We ran r²SCAN+rVV10 on Be2Zn3SSe4 [I-4m2] and found that its calculated bandgap energy is 2.53 eV.
We ran DFT-PBEsol on ZrCoGe(100) [P4/nmm] (t_film = 7.6 Å) and found that its calculated bandgap energy is 0.00 eV.
When NiWO4(010) [P21/c] (t_film = 7.0 Å) is calculated with BEEF-vdW, the calculated bandgap energy is 0.60 eV. In experiments on NiWO4 (P2/c), the optical gap is 3.0 eV (from a Tauc plot that assumes an indirect gap, at room temperature, by optical absorption, on a platelet of compacted powder).
We ran DFT-PBEsol on Pb4SeS2 [C2/m] and found that its calculated bandgap energy is 0.00 eV.
When the (100) surface of Co3PtPd2 [C2/m] (10.9 Å film) is calculated with HSE12s, the calculated bandgap energy is 0.00 eV.
When the (100) surface of CaCu2O3 [Pmmn] (8.1 Å film) is calculated with hybrid DFT (HSE06), the calculated bandgap energy is 0.85 eV.
We ran WC on Ta2Nb(10-10) [P-3m1] (t_film = 12.0 Å) and found that its calculated bandgap energy is 0.00 eV.
We ran optB88-vdW on ordered AlAs0.5Sb0.5(010) [Pmc21] (t_film = 21.7 Å) and found that its calculated bandgap energy is 0.76 eV.
When MgLaAgIn(110) [F-43m] (t_film = 12.9 Å) is calculated with optB86b-vdW, the calculated bandgap energy is 0.00 eV.
We ran hybrid DFT (HSE06) on Au4Cu(101) [I4/mmm] (t_film = 5.7 Å) and found that its calculated bandgap energy is 0.00 eV.
We ran hybrid DFT (HSE06) on Pd8Al(001) [I4/mmm] (t_film = 7.7 Å) and found that its calculated bandgap energy is 0.00 eV.
When Cs2KRhCl6(110) [Fm-3m] (t_film = 11.2 Å) is calculated with hybrid DFT (HSE06), the calculated bandgap energy is 3.05 eV.
We ran hybrid DFT (HSE06) on Al3SbAs2 [Cmcm] and found that its calculated bandgap energy is 0.00 eV.
We ran DFT-PBEsol on NbW2 [P21/m] and found that its calculated bandgap energy is 0.00 eV.
When the (001) surface of Ni2PtF8 [C2/m] (4.2 Å film) is calculated with r²SCAN+rVV10 (remark: not the ground state), the calculated bandgap energy is 1.74 eV.
When ordered Hf0.25Zr0.25Ti0.5N(11-20) [R-3m] (t_film = 4.7 Å) is calculated with DFT (r2SCAN), the calculated bandgap energy is 0.00 eV.